MgY2SnO6 in R-3
functional: r²SCAN+D3(BJ)
cell volume per atom: 12 Å3/atom

TiCo$_{3}$B in Pm$\bar{3}$m
functional: RPA@PBEsol
remark: doubtful: it includes the strain energy of another functional's geometry
E$_{f}$: -0.2 eV/atom

Sr$_{4}$SeSBr$_{4}$ in C2/m
functional: DFT-LDA
remark: doubtful: it includes the strain energy of another functional's geometry
mixing energy relative to Sr$_{2}$SeBr$_{2}$ and Sr$_{2}$SBr$_{2}$ in the R$\bar{3}$m structure: 2.212 meV per atom

Ba$_{2}$Al$_{2}$Se$_{5}$ in P$\bar{3}$m1
functional: optB88-vdW
CBM effective mass: 0.25 m_e

YSi in P2$_{1}$/m
functional: HSE12s
electronic DOS in a window of about ±0.4 eV centered on the Fermi energy: 0.436 states/eV per atom
highest Γ-point phonon frequency of the simulation cell: 350.5 cm^-1

CuGa$_{3}$As$_{2}$Se$_{2}$ in P$\bar{4}$m2
functional: rev-vdW-DF2
cell volume per atom: 23 Å3/atom

ordered Mg$_{0.5}$Zn$_{0.5}$S$_{0.25}$Te$_{0.75}$ in Pmm2
functional: DFT (PBEsol)
CBM effective mass: 0.15 m_e

LaPdNiP2 in I-4m2
functional: DFT (PBEsol)
electronic DOS in a window of about ±0.2 eV centered on the Fermi energy: 0.351 states/eV per atom
shear modulus (VRH average): 68.05 GPa
Hill-averaged Young's modulus: 176.1 GPa
elastic stiffness c11: 222.8 GPa
elastic stiffness c12: 92.07 GPa
elastic stiffness c13: 109.1 GPa

NbMoRuC in P-6m2
functional: DFT (PBEsol)
E$_{f}$: -0.2 eV/atom

Sr$_{2}$MnHgO$_{2}$Se$_{2}$ in Cm
functional: DFT (PBEsol)
isotropic aggregate V$_{P}$: 3.820 km/s
polycrystalline transverse sound velocity: 1.933 km/s
θ$_{D}$ from elastic constants: 231.8 K

As$_{3}$PS$_{6}$ in Pm
functional: vdW-DF3-opt2
hole effective mass (harmonic mean over directions): 0.567 m_e

CaScCu$_{2}$Si$_{2}$ in P$\bar{3}$m1
functional: DFT (PBEsol)
E$_{f}$: -0.6 eV/atom

TiMo$_{3}$ in Cmcm, on the lattice of TiV3
functional: DFT (r2SCAN)
calculated band gap E$_{g}$: 0.0 eV

NiAs-type PdTe, +1.2% uniaxial strain along [1-100]
functional: DFT-LDA
cell volume per atom: 20 Å3/atom
experiment: unstrained PdTe (P63/mmc): volume = 21.17 Å³/atom (diffraction)

Cd2Zn5S7 in R3m
functional: PET-MAD-S 1.6 (machine-learned potential)
shear modulus (VRH average): 26.04 GPa
Hill-averaged Young's modulus: 69.41 GPa
elastic stiffness c11: 103.7 GPa
elastic stiffness c12: 52.10 GPa
elastic stiffness c13: 44.81 GPa
elastic stiffness c33: 133.1 GPa

BeAlSiP3 in Cc
functional: DFT (r2SCAN)
static dielectric constant ε$_{0}$: 10

VRu$_{2}$Zn in P4/mmm, at 4 GPa
functional: PBEsol+SOC
electronic DOS in a window of about ±0.2 eV centered on the Fermi energy: 0.681 states/eV per atom
⟨v$_{F}$⟩: 3.420 10⁵ m/s

WRuAl$_{2}$ in P4/mmm
functional: PET-OMat-S (machine-learned potential)
bulk modulus K: 184 GPa

V$_{2}$Sn in I4/mmm, at 6 GPa
functional: MACE-MPA-0 (machine-learned potential)
cell volume per atom: 15 Å3/atom

wurtzite ZnS in P63mc, +4.5% shear strain between [0001] and [11-20]
functional: DFT (PBEsol)
remark: without LO-TO splitting
maximum zone-center phonon frequency (no LO-TO splitting): 337 cm^-1
experiment: unstrained ZnS (F-43m): highest zone-centre phonon = 276.9 cm⁻¹ (inelastic neutron scattering at room temperature)

NaHfZrN$_{3}$ in C2/m
functional: optB88-vdW
remark: doubtful: it includes the strain energy of another functional's geometry
E$_{f}$: -1.9 eV/atom

VMoN in P4/nmm, on the lattice of NbMoN
functional: PET-OMAD-S (machine-learned potential)
min. optical phonon freq. at Γ (imag. as negative): 127.2 cm^-1

famatinite Cu$_{3}$SbS$_{4}$ in I$\bar{4}$2m, -1% uniaxial strain along [100]
functional: r²SCAN+D3(BJ)+SOC
electronic DOS in a window of about ±0.2 eV centered on the Fermi energy: 0.128 states/eV per atom
energy relative to the unstrained structure: 0.306 meV per atom
uniaxial stress σ (positive in tension): -0.509 GPa

Ta$_{2}$MnFeRu$_{4}$ in I4/mmm
functional: PET-OMat-S (machine-learned potential)
cell volume per atom: 15 Å3/atom

AuLi$_{3}$ in Pm$\bar{3}$m
functional: hybrid DFT (HSE06)
E$_{f}$: -0.3 eV/atom

ZnAt2 in P42/nmc
functional: optB86b-vdW
calculated band gap E$_{g}$: 1.1 eV

WZrMo$_{2}$S$_{8}$ in P$\bar{6}$m2
functional: rVV10
elastic stiffness c33: 55.87 GPa
elastic stiffness c44: 9.06 GPa
polycrystalline Poisson's ratio ν (Hill average): 0.288

LaCuGe$_{2}$ in R$\bar{3}$m
functional: hybrid DFT (HSE06)
calculated band gap E$_{g}$: 0.0 eV

ordered Hg$_{0.6}$Zn$_{0.4}$S$_{0.8}$Te$_{0.2}$ in R3m
functional: Stillinger-Weber (force field)
cell volume per atom: 25 Å3/atom

chalcopyrite MgSiSb$_{2}$
functional: hybrid DFT (HSE06)
E$_{f}$: -0.1 eV/atom

Pd$_{3}$Cd in Pm$\bar{3}$m
functional: hybrid DFT (HSE06)
min. optical phonon freq. at Γ (imag. as negative): 127.8 cm^-1

Ba4ZnCd in Cmmm, -3% biaxial strain in the (001) plane
functional: optB86b-vdW
electronic DOS in a window of about ±0.2 eV centered on the Fermi energy: 1.071 states/eV per atom